Calculated properties

tetragonal Li3NbO4 (lithium orthoniobate) (space group I4/mmm, no. 139), -0.75% (110) biaxial strain | HSE06 | average volume per atom: 8.8 Å³ per atom [experimental value: unstrained Li3NbO4 (C2/m): volume 9.39 Å³/atom (20 K, diffraction)]